crystal & symmetry & system & functional & remark & result & lab value \\
\hline
Nb3Se2 & Fmmm & - & r2SCAN+D3(BJ) & - & lattice parameter a 4.800 Å; cell parameter along the b axis 4.790 Å; c lattice constant 16.72 Å; mass per unit volume 7.546 g/cm3; average nearest-neighbour interatomic distance 2.696 Å; mean Se–neighbor distance (5 nearest neighbors) 2.698 Å & - \\
tetragonal ordered In$_{0.5}$Ga$_{0.5}$Sn & P4/mmm & - & r2SCAN & doubtful: the k-mesh, or the interpolation on it, may be too coarse & lattice parameter a 3.590 Å; c lattice constant 7.751 Å & - \\
chalcopyrite CuBS$_{2}$ & - & - & r2SCAN & - & lattice parameter a 4.988 Å; c lattice constant 9.034 Å; mass per unit volume 4.092 g/cm3; average nearest-neighbour interatomic distance 2.026 Å; mean Cu–neighbor distance (4 nearest neighbors) 2.262 Å & a = 5.044, c = 8.947 Å (powder X-ray diffraction) \\
sudovikovite (PtSe$_{2}$) & - & zirconium dopant on a platinum site ($\mathrm{Zr_{Pt}}$), site fraction 1/9 & rVV10 & - & lattice parameter a 3.787 Å; c lattice constant 5.515 Å; avg. dopant–NN distance (6 neighbors) 2.714 Å; per-atom volume change ΔV/V$_{0}$ 4.688 % & - \\
Mg2Pd3Sb & P-3m1 & - & r2SCAN & - & lattice parameter a 4.548 Å; c lattice constant 5.551 Å; mass per unit volume 8.177 g/cm3; average nearest-neighbour interatomic distance 2.744 Å; shortest interatomic distance d$_{min}$ 2.729 Å & - \\
Hf4Fe & - & (100) film, about 12 Å thick & PBEsol & - & lattice parameter a 3.196 Å; cell parameter along the b axis 7.672 Å; average nearest-neighbour interatomic distance 2.633 Å; z$_{max}$ − z$_{min}$ of the atomic positions 10.44 Å & - \\
tetragonal SrAgCuSi$_{2}$ & I$\bar{4}$m2 & cadmium dopant on a silver site ($\mathrm{Cd_{Ag}}$), site fraction 1/5 & r2SCAN & - & lattice parameter a 4.285 Å; c lattice constant 10.32 Å; avg. dopant–NN distance (4 neighbors) 2.611 Å; per-atom volume change ΔV/V$_{0}$ 1.004 % & - \\
hexagonal W$_{3}$VSe$_{8}$ & P$\bar{6}$m2 & - & rev-vdW-DF2 & - & lattice parameter a 3.311 Å; c lattice constant 26.04 Å & - \\
hexagonal Y$_{2}$NiGe$_{3}$ & P6/mmm & iron dopant on a nickel site ($\mathrm{Fe_{Ni}}$), site fraction 1/4 & r2SCAN & - & lattice parameter a 8.183 Å; c lattice constant 4.081 Å; avg. dopant–NN distance (3 neighbors) 2.282 Å; per-atom volume change ΔV/V$_{0}$ 0.674 % & - \\
ErPd2In & Fm-3m & - & PBEsol & - & lattice parameter a 6.676 Å; mass per unit volume 11.05 g/cm3; average nearest-neighbour interatomic distance 2.891 Å; shortest interatomic distance d$_{min}$ 2.891 Å & a = 6.686 Å (powder X-ray diffraction) \\
inverse Heusler Mn2CoGa & F-43m & Fe substituting for Mn (next to 4 Co and 4 Mn), 1 in 16 & PBEsol & doubtful & lattice parameter a 5.660 Å; avg. dopant–NN distance (8 neighbors) 2.434 Å; per-atom volume change ΔV/V$_{0}$ -0.199 % & - \\
α-Cu3V2O8 & P-1 & - & r2SCAN & - & lattice parameter a 5.077 Å; cell parameter along the b axis 5.432 Å; c lattice constant 6.493 Å; mass per unit volume 4.494 g/cm3; average nearest-neighbour interatomic distance 1.757 Å; shortest interatomic distance d$_{min}$ 1.663 Å & a = 5.18 Å (X-ray diffraction, on the paper's own axes), density 4.5 g/cm³ (mcbirneyite, calculated from X-ray cell) \\
trigonal NiSiP$_{2}$ & P3m1 & tin dopant on a silicon site ($\mathrm{Sn_{Si}}$), 25% Sn substitution & r2SCAN & - & lattice parameter a 3.521 Å; c lattice constant 6.465 Å; avg. dopant–NN distance (4 neighbors) 2.489 Å; per-atom volume change ΔV/V$_{0}$ 4.002 % & - \\
orthorhombic Ta$_{2}$Ru$_{5}$As & Pbam & titanium dopant on a tantalum site ($\mathrm{Ti_{Ta}}$), site fraction 1/8 & r2SCAN & - & lattice parameter a 5.400 Å; cell parameter along the b axis 10.55 Å; c lattice constant 4.068 Å; avg. dopant–NN distance (12 neighbors) 2.760 Å; per-atom volume change ΔV/V$_{0}$ -0.376 % & - \\
Ag2ZnSnS4 & I-42m & Ru substituting for Sn, 1 in 4 & r2SCAN & - & lattice parameter a 5.450 Å; c lattice constant 12.09 Å; avg. dopant–NN distance (4 neighbors) 2.243 Å; per-atom volume change ΔV/V$_{0}$ -2.108 % & - \\
rhombohedral Zr$_{4}$P$_{3}$S & R$\bar{3}$m & tantalum dopant on a zirconium site ($\mathrm{Ta_{Zr}}$) (next to 6 P), site fraction 1/16 & r2SCAN & doubtful: the cells may differ in a second way, such as a distortion that only some of them made, so their differences needn't come from the stated change & lattice parameter a 3.725 Å; c lattice constant 36.78 Å; per-atom volume change ΔV/V$_{0}$ -0.737 % & - \\
rhombohedral KInCl$_{3}$ & R3 & - & HSE06 & - & lattice parameter a 7.589 Å; c lattice constant 19.66 Å & - \\
hexagonal Sc$_{4}$CuC$_{2}$Sb & P$\bar{6}$m2 & lead dopant on an antimony site ($\mathrm{Pb_{Sb}}$), site fraction 1/4 & r2SCAN & - & lattice parameter a 3.399 Å; c lattice constant 13.60 Å; per-atom volume change ΔV/V$_{0}$ 0.767 % & - \\
Zr2InN & Cmcm & - & r2SCAN & - & lattice parameter a 3.263 Å; cell parameter along the b axis 18.21 Å; c lattice constant 4.640 Å; mass per unit volume 7.498 g/cm3; average nearest-neighbour interatomic distance 2.406 Å; shortest interatomic distance d$_{min}$ 2.245 Å & Zr2InN (P63/mmc): density 7.53 g/cm³ (theoretical density from lattice parameters) \\
rhombohedral LiLa$_{2}$FeO$_{6}$ & R$\bar{3}$ & tantalum dopant on a lanthanum site ($\mathrm{Ta_{La}}$), site fraction 1/8 & r2SCAN & not the ground state & lattice parameter a 5.464 Å; c lattice constant 13.18 Å; avg. dopant–NN distance (9 neighbors) 2.361 Å; per-atom volume change ΔV/V$_{0}$ 1.320 % & - \\
orthorhombic YRhGa & Pnma & zinc dopant on a gallium site ($\mathrm{Zn_{Ga}}$), site fraction 1/8 & r2SCAN & - & lattice parameter a 6.819 Å; cell parameter along the b axis 4.266 Å; c lattice constant 7.764 Å; avg. dopant–NN distance (4 neighbors) 2.644 Å; per-atom volume change ΔV/V$_{0}$ -0.043 % & - \\
rhombohedral Cd$_{6}$S$_{5}$Se & R3 & - & r2SCAN & - & lattice parameter a 7.262 Å; c lattice constant 20.45 Å & - \\
monoclinic Ir$_{2}$Cu$_{3}$Al$_{5}$ & C2/m & zinc dopant on a copper site ($\mathrm{Zn_{Cu}}$) (10-fold site), site fraction 1/12 & r2SCAN & - & lattice parameter a 11.99 Å; cell parameter along the b axis 4.123 Å; c lattice constant 7.034 Å; avg. dopant–NN distance (10 neighbors) 2.621 Å; per-atom volume change ΔV/V$_{0}$ 0.942 % & - \\
orthorhombic NiZn$_{2}$O$_{4}$ & Imma & copper dopant on a zinc site ($\mathrm{Cu_{Zn}}$) (6-fold site), site fraction 1/8 & r2SCAN & - & lattice parameter a 5.717 Å; cell parameter along the b axis 5.743 Å; c lattice constant 8.573 Å; avg. dopant–NN distance (6 neighbors) 2.006 Å; per-atom volume change ΔV/V$_{0}$ -0.500 % & - \\
rhombohedral LaYP$_{2}$ & R$\bar{3}$m & selenium dopant on a phosphorus site ($\mathrm{Se_{P}}$), 25% Se substitution & r2SCAN & - & lattice parameter a 4.155 Å; c lattice constant 20.51 Å; avg. dopant–NN distance (6 neighbors) 3.052 Å; per-atom volume change ΔV/V$_{0}$ 0.688 % & - \\
Co3NiSi8 & P4/mmm & As substituting for Si (next to 2 Co and 2 Ni), 1 in 32 & r2SCAN & - & lattice parameter a 3.771 Å; c lattice constant 10.68 Å; avg. dopant–NN distance (4 neighbors) 2.317 Å; per-atom volume change ΔV/V$_{0}$ 0.571 % & - \\
tetragonal LaAgCuGe$_{2}$ & I$\bar{4}$m2 & - & r2SCAN & - & lattice parameter a 4.299 Å; c lattice constant 10.59 Å; mass per unit volume 7.727 g/cm3; average nearest-neighbour interatomic distance 2.681 Å; shortest interatomic distance d$_{min}$ 2.492 Å & - \\
stillwellite-type SrBPO$_{5}$ & - & - & HSE06 & - & lattice parameter a 6.878 Å; c lattice constant 6.831 Å & a = 6.849 Å (trigonal) \\
tetragonal Ti$_{3}$Mo$_{2}$Ni & P4/mmm & tantalum dopant on a molybdenum site ($\mathrm{Ta_{Mo}}$), site fraction 1/8 & r2SCAN & - & lattice parameter a 3.138 Å; c lattice constant 9.205 Å; avg. dopant–NN distance (14 neighbors) 2.912 Å; per-atom volume change ΔV/V$_{0}$ 1.021 % & - \\
TiCr2 & Fd-3m & Ta substituting for Cr, 1 in 16 & r2SCAN & - & lattice parameter a 6.868 Å; avg. dopant–NN distance (6 neighbors) 2.524 Å; per-atom volume change ΔV/V$_{0}$ 2.651 % & - \\
Hf3Cu2Zn9 & C2/m & - & r2SCAN & - & lattice parameter a 12.25 Å; cell parameter along the b axis 8.892 Å; c lattice constant 4.132 Å & - \\
tetragonal CaY$_{2}$In$_{9}$ & P4/mmm & silver dopant on an indium site ($\mathrm{Ag_{In}}$) (site 1 of 4), site fraction 1/18 & r2SCAN & - & lattice parameter a 4.620 Å; c lattice constant 13.78 Å; avg. dopant–NN distance (12 neighbors) 3.220 Å; per-atom volume change ΔV/V$_{0}$ -1.365 % & - \\